Calculated properties

BaSrNiWO6 (space group F-43m), uniaxial [001] strain of +0.8% by PBEsol+U => largest atomic spin magnetic moment 1.716 μB
NbWV2O8 (space group Cmm2), ferromagnetic order by PBEsol (remark: doubtful) => largest atomic spin magnetic moment 1.417 μB
LiCrSnO4 (space group Imma) by PBE+U => largest atomic spin magnetic moment 2.970 μB
ZnFeNiO4 (space group Imma) by HSE06 => largest atomic spin magnetic moment 1.857 μB
ordered MnS0.5Se0.5 (space group C2/m), +1.6% uniaxial deformation along [001], cell otherwise fixed by LDA => largest atomic spin magnetic moment 3.886 μB, directionally averaged hole effective mass (harmonic mean) 0.223 m₀
CsMnTiF7 (space group Cmcm) by PBE+U => largest atomic spin magnetic moment 4.680 μB
Au2CoGaF7 (space group Imma) by PBE+U => largest atomic spin magnetic moment 2.810 μB
NiNb2O6 (space group P-1), in the NiV2O6 lattice by r2SCAN => largest atomic spin magnetic moment 1.545 μB
MnZnS2 (space group Cm), +1% (001) biaxial strain, out-of-plane dimension fixed by HSE06 => largest atomic spin magnetic moment 4.231 μB
CaCuNiF6 (space group P-31c) by PBE+U => largest atomic spin magnetic moment 1.840 μB
CaMnF4 (space group I4/mcm), (001) in-plane biaxial strain of -2.4% by r2SCAN => largest atomic spin magnetic moment 4.230 μB
Rb3CrF6 (space group I4/mmm) by PBEsol => largest atomic spin magnetic moment 2.798 μB
AgNiGaF6 (space group P-31c) by PBE+U => largest atomic spin magnetic moment 1.850 μB
Ta2Tc3Fe (space group P63/mmc) by PBE => largest atomic spin magnetic moment 1.560 μB
olivine-type LiFeAsO4 by PBEsol => largest atomic spin magnetic moment 3.346 μB
Hf4Ni4Si7 (space group I4/mmm) by PBE => largest atomic spin magnetic moment 0.000 μB
Na2NiO2 (space group I4/mmm) by r²SCAN0 => largest atomic spin magnetic moment 1.549 μB
RbTl2CrF6 (space group Fm-3m) by PBE+U => largest atomic spin magnetic moment 2.910 μB
V2MoO6 (space group P42/mnm) by HSE06 => largest atomic spin magnetic moment 1.090 μB
Fe2Zn2OF6 (space group Fd-3m) by PBE+U => largest atomic spin magnetic moment 3.780 μB
NiBr2 (space group R-3m) by HSE06 => largest atomic spin magnetic moment 1.588 μB [experiment: ordered moment 2 μB (CdCl2 type, for Ni)]
spinel CdCr2S4 (space group Fd-3m), +1% biaxial strain in the (001) plane by HSE06 => largest atomic spin magnetic moment 2.880 μB [experiment: unstrained CdCr2S4 (normal cubic spinel, Fd-3m): ordered moment 3 μB (single crystal, for Cr, 2 K, SQUID magnetometry)]
BaFe2S4 (space group P6322), +2% uniaxial strain along [11-20] by LDA => largest atomic spin magnetic moment 2.704 μB
Eu2ZnAl3 (space group R-3m) by LDA => largest atomic spin magnetic moment 6.679 μB